Simulation summary

Hf2FeNiAs2 [I-42d] / r2SCAN meta-GGA / calculated density: 10.67 g cm⁻³ / formation energy ΔEcp relative to the most competing phases: 102 meV atom⁻¹ / crystal binding energy relative to isolated atoms: 5.37 eV per atom
cubic Sr6Mg23In [Fm-3m, No. 225] / r2SCAN, Reuss's bound at 300 K / bulk modulus (Reuss bound) at 300 K calculated with r²SCAN: 28.3 GPa
orthorhombic CdAsP [Pna2_1, No. 33], temperature: 300 / r2SCAN+rVV10 / r2SCAN BTE lattice thermal conductivity along c at 300 K: 6.15 W/m·K
monoclinic LiVO2 [C2/m, No. 12] / r2SCAN+U / heat of formation: -2.5 eV per atom
monoclinic Ca6As2Se3 [C2/m, No. 12] / r2SCAN+rVV10 / theoretical Eg: 0.7 eV
triclinic LiPtAsO5 [P-1, No. 2] / HSE06 hybrid DFT / phonon mean-free-path at a normalised accumulated thermal conductivity of 0.5 at 300 K (Peierls–Boltzmann equation, HSE06): 82.1 nm / fractional four-phonon scattering rate Γ4/Γ_tot of heat-carrying phonons at 300 K from the HSE06 Boltzmann transport equation (BTE): 3.5 %
cubic sodium orthoniobate (Na3NbO4) [I-43m, No. 217] / r2SCAN+rVV10 / calculated density: 3.95 g cm⁻³ / formation energy ΔEcp relative to the most competing phases: -110 meV atom⁻¹ / crystal binding energy relative to isolated atoms: 5.16 eV per atom [observed: Na3NbO4 (form A, monoclinic, C2/m): density 3.84 g/cm³ (X-ray density, Z = 8, X-ray powder diffraction)]
PbNb2O6 [Amm2] / Meep, on r2SCAN+rVV10 with the gap of HSE06 / wire-grid polarizer extinction ratio at 248 nm: 26.4 dB / TM transmittance of the wire-grid polarizer at 248 nm: 30 %
Tc5Si3 [I4/mcm], (101) surface / DFT (PBEsol) / specific surface energy: 2.3 J/m²
orthorhombic Hf2ZrN [Cmmm, No. 65] / Eliashberg theory (on r2SCAN's linear response, with PBEsol's spin-orbit correction) / γ (r2SCAN, with SOC correction if any): 4.77 mJ/(mol K²) / r2SCAN superconducting critical temperature from the anisotropic Eliashberg equations with any spin–orbit coupling (SOC) correction applied: 0.0 K / electron-phonon coupling parameter λel-ph: 0.29 / superconducting transition temperature from isotropic Eliashberg theory: 0.0 K / λ × mean-squared phonon energy from r2SCAN (SOC correction included, if any): 259 meV² / Allen-Dynes logarithmic average frequency ωln (r2SCAN, any SOC correction included): 20.4 meV
orthorhombic ScHfZrN3 [Imm2, No. 44] / r2SCAN meta-GGA / rigidity modulus: 179 GPa / elastic modulus: 435 GPa
orthorhombic MgAl3ON3 [Pmn2_1, No. 31] / r2SCAN meta-GGA / volume per atom: 11 Å^3/atom
rhombohedral Ag2CdGa12Te20 [R3, No. 146] / r2SCAN+rVV10 / rigidity modulus: 14 GPa / elastic modulus: 36 GPa
orthorhombic CaCuO2 [Cmcm, No. 63], element: Ca / harmonic phonons (r2SCAN+U, with PBEsol+U's Born charges) / single-axis r.m.s. atomic displacement √⟨u²⟩ of Ca at T = 0 K (r2SCAN with Hubbard U): 0.0471 Å / single-axis r.m.s. atomic displacement √⟨u²⟩ of Ca at T = 298 K (r2SCAN with Hubbard U): 0.082 Å
orthorhombic BaZn2O3 [Immm, No. 71] / a symmetry test for piezoelectricity / max. k_t²: 0.0 % / maximum longitudinal piezoelectric strain coefficient: 0.0 pC/N / absolute c-axis piezoelectric strain coefficient d33: 0.0 pC/N / e33,max: 0.00 C/m² / maximum e31,f: 0.00 C/m² / largest g33 over all crystal orientations: 0.0 mV m/N
trigonal LaAlN2 [P3_121, No. 152] / DD-RSH-CAM with spin-orbit coupling / theoretical energy by which the lowest direct gap exceeds the band gap with the DD-RSH-CAM functional: 0.32 eV
rhombohedral SnGeTe2 [R3m, No. 160], temperature: 300 / Boltzmann equation in r2SCAN / direction-averaged lattice contribution to the thermal conductivity at 300 K from Boltzmann transport theory at the r2SCAN level: 1.47 W/m·K / minimum principal component of κph(300 K) from the BTE at the r²SCAN level: 0.93 W/m·K / max/min LTC anisotropy at 300 K (DFT-r2SCAN + BTE): 1.86 / mean relative spectral width of the phonon modes at 300 K from Boltzmann transport theory at the r²SCAN level: 3.19 % / r2SCAN BTE coherent share of κ_lat at 300 K: 9.32 %
LiZnGaO3 [Cmc21] / HSE06 hybrid DFT / magnetic moment per atom: 0.0 μB/atom
tetragonal Mn2Fe2Al2Si5 [P-4c2, No. 116] / r2SCAN meta-GGA / magnetic moment per atom: 0.0 μB/atom
Cs6TlGaSb4 [P21/m] / r2SCAN meta-GGA / volume per atom: 51 Å^3/atom
rhombohedral NaScO2 [R-3m, No. 166], temperature: 300 / Boltzmann equation in PET-MAD, on a structure that the potential relaxed and DFT didn't / directionally averaged lattice contribution to the thermal conductivity at 300 K (MLFF + BTE): 11.67 W/m·K / lattice thermal conductivity along the most conductive direction at 300 K from the Boltzmann transport equation with a machine-learned potential: 14.69 W/m·K / phonon thermal conductivity κph in the direction where it is lowest, from the Boltzmann equation with an ML potential at 300 K: 5.62 W/m·K / highest-to-lowest directional ratio of lattice thermal conductivity κl at 300 K obtained by solving the BTE with a machine learning potential (MLP): 2.61 / mean phonon thermal conductivity κph at 300 K for isotopically pure material (Boltzmann transport, machine-learned force field): 11.67 W/m·K / MLIP-BTE average phonon linewidth normalized by frequency at 300 K: 1.78 %
monoclinic GeSiO4 [P2/c, No. 13], temperature: 300, bands: hse06, carriers: electrons, doping: 19 / perturbation theory (r2SCAN) / ε∞ used in AMSET: 3.7
monoclinic CsTlIn2Te4 [C2/c, No. 15] / r2SCAN+rVV10 / heat of formation: -0.7 eV per atom
tetragonal Ba5Sr2La6Mg16Au18Te13 [P4/mmm, No. 123] / r2SCAN meta-GGA / heat of formation: -1.2 eV per atom
tetragonal NbMo2Al [P4_2/mmc, No. 131] / r2SCAN meta-GGA / ωp,mid/ωp,max (principal values): 0.76 / solar absorption efficiency of a flat surface: 38 % / visible light transmission (VLT) at 10 nm film thickness: 16 % / negative of the ratio of the real to the imaginary part of the permittivity at 633 nm: 0.00 / spectral reflectance at 633 nm: 57 % / reflectivity difference ΔR between polarisations at λ = 633 nm: 2 points
tetragonal Ta4NiSi [I422, No. 97] / a learned potential, harmonic, on a structure that the potential relaxed and DFT didn't / lowest Γ-point optical phonon frequency from a machine-learned potential (negative if imaginary): 96 cm-1 / MLIP highest zone-center phonon frequency without the non-analytical correction: 411 cm-1 / lowest cell-doubling zone-boundary phonon frequency (MLIP, imaginary modes shown as negative): 73 cm-1 / largest imaginary phonon frequency from a machine-learning potential (given as negative, 0 if none): 0 cm-1 / MLIP maximum phonon frequency: 412 cm-1 / ⟨ωph⟩ (ML potential): 188 cm-1
rutile MgF2 [P42/mnm] / r2SCAN meta-GGA / rigidity modulus: 55 GPa / elastic modulus: 141 GPa [observed: shear modulus 54.7 GPa (298 K, ultrasonic pulse superposition), Young's modulus 138.5 GPa (tetragonal)]
trigonal LiSr4Mg7ON7 [P3m1, No. 156] / HSE06 hybrid DFT / theoretical Eg: 2.7 eV
tetragonal zinc silicon arsenide (ZnSiAs2) [P-4m2, No. 115] / r2SCAN+rVV10 / magnetic moment per atom: 0.0 μB/atom
rhombohedral PrCuO3 [R-3c, No. 167] / r2SCAN+U with the gap of HSE06, with independent particles / film extinction coefficient at 365 nm: 2.22 / film refractive index at 365 nm: 1.89
orthorhombic ZnSn2O3 [Cmc2_1, No. 36] / HSE06 hybrid DFT / heat of formation: -1.3 eV per atom
cubic BaSrZnGe [F-43m, No. 216] / r2SCAN meta-GGA / magnetic moment per atom: 0.0 μB/atom